Crystal, Space group, System, Theory, Remark, Result, experiment
MgAlPO5, P21/c, "+3.38% shear, axes [010] and [001]", DFT (PBEsol), -, theoretical smallest direct gap 5.150 eV, -
CuPt-ordered InGaP2, R3m, -0.75% biaxial strain in the (0001) plane, MACE-MPA-0+D3(BJ) (machine-learned potential), -, "energy relative to the unstrained cell 1.185 meV/atom; mean in-plane stress, positive in tension -1.108 GPa", -
In3PSb2, Cmmm, -, SCAN, doubtful: it includes the strain energy of another functional's geometry, formation energy 0.03 eV per atom, -
ordered Si0.5Sn0.5, P-6m2, -, DFT-LDA, -, volume 25.8 Å³ per atom, -
ordered Ta0.5Nb0.5N, P-6, -, MACE-MPA-0 (machine-learned potential), -, volume 11.5 Å³ per atom, -
tetragonal SrTiO3, I4/mcm, -, B3LYP, -, theoretical smallest direct gap 3.581 eV, "band gap = 3.26 eV (perovskite, single crystal, 3 K, optical absorption)"
ordered SnS1.5Se0.5, Pm, -, PBE+D3(BJ), -, energy relative to the P21/m order 1.125 meV/atom, -
RuFeTe4, P2/m, uniaxial strain ε = +1% along [010], DFT-LDA, doubtful: the gap is so narrow that the bands may be crossed or inverted, theoretical smallest direct gap 0.753 eV, -
ordered Hf0.25Zr0.75S2, P4/mmm, under an applied pressure of 5 GPa, DFT (r2SCAN), -, density of states within about 0.4 eV of the Fermi level 0.142 states/eV per atom, -
ordered Sn0.5Ge0.5O, Cmc21, under an applied pressure of 1.5 GPa, optB88-vdW, -, electron effective mass 0.35 electron masses, -
ordered CsSn0.5Ge0.5Br3, P4/m, (100)-plane biaxial strain: +0.8%, DFT (PBEsol), -, lattice constant c 5.683 Å; density 4.364 g/cm³; mean distance to the nearest neighbour 2.981 Å; shortest distance from Br to its first shell of neighbours 2.736 Å; longest distance from Br to its first shell of neighbours 2.890 Å; strain normal to the (100) plane -0.739 %, -
ScGaAl2O6, R3, -, DFT (PBE), -, density 4.451 g/cm³; mean distance to the nearest neighbour 1.917 Å; lattice constant a 5.001 Å; lattice constant c 13.67 Å; mean distance from the Sc site to its 6 nearest neighbours 2.129 Å, -
CsGa7, R-3m, -, DFT (PBEsol), -, lattice constant a 6.645 Å; lattice constant c 28.84 Å; density 5.609 g/cm³; mean distance to the nearest neighbour 2.719 Å; shortest distance from Ga to its first shell of neighbours 2.552 Å, "a = 6.62, c = 29.045 Å (diffraction)"
ordered In0.5Al0.5As0.25Sb0.75, Pmm2, "+1.6% (100) biaxial strain, out-of-plane dimension fixed", DFT (PBEsol), without LO-TO splitting, highest zone-center phonon 312 cm⁻¹, -
K5NaSe3, P-62m, -, PET-MAD-S 1.6+D3(BJ) (machine-learned potential), -, formation energy -1.16 eV per atom, -
ReWS2Se2, P3m1, -, DFT (PBE), doubtful: it includes the strain energy of another functional's geometry, formation energy -0.42 eV per atom, -